First-principles data

| Crystal | Space group | System | Functional | Remark | Result | experiment |
|---|---|---|---|---|---|---|
| Cr6O11 (110) surface | P-1, No. 2 | - | r2SCAN | - | vacuum work function 5.71 eV | - |
| ordered GdI0.5Cl2.5 | Pm, No. 6 | - | r2SCAN | the magnetic order is undecided | magnetization M 1.75 μB/atom | - |
| CuCd2InSe4 | I-42m, No. 121 | - | r2SCAN+rVV10 | - | volume 26.2 Å³ per atom | - |
| SrLa2Se4 | I-42d, No. 122 | - | r2SCAN's bands fitted to HSE06's (with spin-orbit coupling) | - | band gap used in the calculation (HSE06 with spin-orbit coupling) 2.48 eV | - |
| Ni2Mn3O8 | P63mc, No. 186 | temperature: 300 | r2SCAN+U+rVV10 | - | relative weight of four-phonon processes in the scattering of heat-conducting phonons at 300 K (r2SCAN+U Boltzmann transport) 3.0 %; Λ_50 (r2SCAN+U phonon BTE, 300 K) 32.6 nm | - |
| stannite-type Cu2MgSnSe4 | - | - | r2SCAN | - | crystallographic density D_x 5.07 g cm⁻³; decomposition energy (negative if stable) 20 meV per atom; cohesive energy per atom 3.47 eV/atom | density 5.188 g/cm³ (tetragonal, directly measured density) |
| Ba8Mn8O21 | Pm | gap: HSE06, wavelength: 589, thickness: 500 | r2SCAN+U with independent particles and HSE06's gap | - | polarization-dependent absorption edge shift 0.15 eV; abs. coeff. (589 nm) 0.00 per μm; theoretical maximum solar cell efficiency for a film 500 nm thick 9.2 %; independent-particle electronic dielectric constant 4.89 | - |
| Hf3SnC | Cmcm, No. 63 | - | r2SCAN | - | ρλ 17.1 10⁻¹⁶ Ω m²; product of bulk resistivity and mean free path along the most favourable axis 10.1 10⁻¹⁶ Ω m²; resistivity–mean free path product along the least favorable axis 34.3 10⁻¹⁶ Ω m²; signed spin polarisation of the current (majority +, minority −) 0.00 % | - |
| InGeTe | R-3m, No. 166 | - | HSE06+D3 | - | HSE06-BTE ratio of four-phonon to total scattering for heat-conducting modes at T = 300 K 18.4 %; phonon mean-free-path at a normalised accumulated thermal conductivity of 0.5 at 300 K (Peierls–Boltzmann equation, HSE06) 72.1 nm | - |
| inverse spinel Zn2SnO4 | Imma, No. 74 | - | r2SCAN | - | r2SCAN electronic dielectric constant 4.05 | Zn2SnO4 (Fd-3m): electronic permittivity 4.13 (film, optical reflectance) |
| Li4CrSbO6 | C2 | - | r2SCAN+U | - | volume 9.2 Å³ per atom | - |
| LaCuAsO | P4/nmm, No. 129 | - | r2SCAN | - | phonon mean free path at which the normalized cumulative κ_L reaches 0.5 (BTE with r2SCAN, T = 300 K) 9.6 nm; proportion of the scattering of heat-conducting phonons due to four-phonon processes at 300 K with the r²SCAN meta-GGA 20.34 % | - |
| Sc4PtGa3 | I4/mmm, No. 139 | - | r2SCAN | - | crystallographic density D_x 6.61 g cm⁻³; cohesive energy per atom 4.59 eV/atom; electronic density of states at the Fermi level N(E_F) 0.31 per eV per atom | - |
| Mg2ZrIn4 | I4/mmm, No. 139 | - | r2SCAN, from the optical spectrum | - | plasma frequency ω_p of the free electrons 5.34 eV | - |
| zinc-blende GaAs | F-43m | - | r2SCAN+rVV10 | - | calculated E_g^dir 0.98 eV | band gap 1.43 eV (sphalerite, at Γ) |
| AgMg2GaS4 | I-42m, No. 121 | - | HSE06 | - | calculated VBM–CBM gap 3.31 eV | - |